Simulation summary

SevenNet-l3i5 (machine-learned potential) run on Mo3Al [Cmcm] finished: softest optical mode frequency at q = 0 (negative if unstable) = 95.97 cm^-1
r²SCAN+D3(BJ)-ATM run on Cd5HgO6 [C2/m] finished: atomic volume = 13.1 Å^3/atom
r²SCAN+SOC run on V5In [Cmmm] finished: atomic volume = 14.5 Å^3/atom
DFT-LDA run on Ti3Se [R-3c] finished: D(E) averaged from about 0.2 eV below to about 0.2 eV above E_F = 1.310 states/eV per atom
DFT (PBEsol) run on Ba2Al3Ag [R-3m] finished: softest optical mode frequency at q = 0 (negative if unstable) = 70.27 cm^-1, ab-plane electron-phonon resistivity at room temperature = 43.37 μΩ-cm, c-axis electron-phonon resistivity at room temperature = 36.60 μΩ-cm, total EPC strength λ = 0.590, mean free path of electrons at room temperature = 4.904 nm
r²SCAN0 run on HgTe [P3_221] finished: theoretical lowest direct bandgap = 2.253 eV [lab value: HgTe (F-43m): band gap 0.0 eV (300 K)]
RPA@r²SCAN run on TaNbAgNi [P4mm] finished: formation energy = 0.11 eV per atom
MVS run on Cu3Al [I4/mmm], on the lattice of Co3Al finished: D(E) averaged from about 0.2 eV below to about 0.2 eV above E_F = 0.240 states/eV per atom, average electron speed at the Fermi level = 12.54 10⁵ m/s
r2SCAN meta-GGA run on ScAl4Sb5 [I-4] finished: formation energy = -0.31 eV per atom
HSEsol run on MgAg2SnSe4 [I-42m] finished: stiffness matrix element C13 = 46.33 GPa, stiffness matrix element C33 = 66.56 GPa, stiffness matrix element C44 = 20.16 GPa, Poisson's ratio (Voigt–Reuss–Hill average) = 0.375, longitudinal wave velocity of the polycrystalline aggregate = 3.690 km s⁻¹, polycrystalline transverse sound velocity = 1.651 km s⁻¹
r2SCAN meta-GGA run on BaAg2Si2 [I4/mmm] finished: lattice parameter a = 4.572 angstrom, cell parameter along the c axis = 10.42 angstrom, density = 6.241 g/cm^3, average nearest-neighbour interatomic distance = 2.711 angstrom
GLLB-SC run on KNa2Sb [Fm-3m], -1.6% biaxial strain in the (001) plane finished: theoretical E_gap = 2.58 eV [lab value: KNa2Sb (cubic, Fm-3m): band gap 1.0 eV (p-type photocathode)]
r2SCAN meta-GGA run on Mo2CrMn3 [R-3m] finished: lattice parameter a = 4.738 angstrom, cell parameter along the c axis = 11.41 angstrom, density = 9.181 g/cm^3, average nearest-neighbour interatomic distance = 2.470 angstrom, shortest bond length from Cr to its first coordination sphere = 2.342 angstrom, longest Cr–neighbour distance in the first coordination sphere = 2.342 angstrom
HSE06 hybrid DFT run on KCa2TaO5 [Immm] finished: formation energy = -2.86 eV per atom
HSE06 hybrid DFT run on SrGe2I6 [C2/m] finished: theoretical E_gap = 2.94 eV
r2SCAN meta-GGA run on CsKLi2ZrTe4 [P2] finished: density = 3.896 g/cm^3, average nearest-neighbour interatomic distance = 3.010 angstrom, lattice parameter a = 6.728 angstrom, b lattice parameter = 6.704 angstrom, cell parameter along the c axis = 8.035 angstrom, lattice parameter β (conventional cell) = 112.2 deg
DFT (PBEsol) run on KCa2InCl6 [R3] finished: static dielectric constant ε_0 = 10.4
sX-LDA run on Ba2SrSO6 [Fm-3m], at 1.5 GPa finished: theoretical lowest direct bandgap = 5.430 eV
rVV10 run on HfTiTe4 [P2/m], at 6 GPa finished: atomic volume = 26.1 Å^3/atom
HSE06 hybrid DFT run on SrCa2Al2As4 [C2/m] finished: conduction-band effective mass = 0.32 mₑ
mBEEF run on Ta3NbPd8 [C2/m] finished: D(E) averaged from about 0.4 eV below to about 0.4 eV above E_F = 0.570 states/eV per atom
r²SCAN+SOC run on ScIrZn2 [I4/mmm] finished: atomic volume = 15.1 Å^3/atom
DFT (PBEsol) run on Ti3Zn2CuGa6 [C2/m] finished: theoretical E_gap = 0.00 eV
r2SCAN meta-GGA run on Li2Cd2PSb [R3m] finished: bulk modulus B = 49 GPa
SOGGA run on Al4P3Sb [R3m], -1.2% uniaxial strain along [0001] finished: atomic volume = 22.1 Å^3/atom
PET-OMat-S (machine-learned potential) run on InBiO3 [R-3] finished: atomic volume = 15.0 Å^3/atom [lab value: InBiO3 (Pna21): volume 13.99 Å³/atom (diffraction)]
SevenNet-0 (machine-learned potential) run on Co2Sn2Ge [P-3m1] (remark: doubtful: it relaxed to a cell whose proportions differ from the given one's by over 8%) finished: bulk modulus B = 106 GPa
HSEsol run on NiSe [R-3m] finished: theoretical E_gap = 0.00 eV
DFT (PBEsol) run on CuInSn [F-43m] finished: bulk modulus B = 73 GPa
PET-MAD-S 1.6+D3(BJ) (machine-learned potential) run on BaCu2GeSe4 [I222], +1.5% biaxial strain in the (001) plane finished: softest optical mode frequency at q = 0 (negative if unstable) = -25.24 cm^-1
r2SCAN meta-GGA run on MnCo2Pd [P4mm] finished: atomic volume = 12.8 Å^3/atom
HISS run on SrZnSO5 [C2/c] finished: theoretical E_gap = 4.72 eV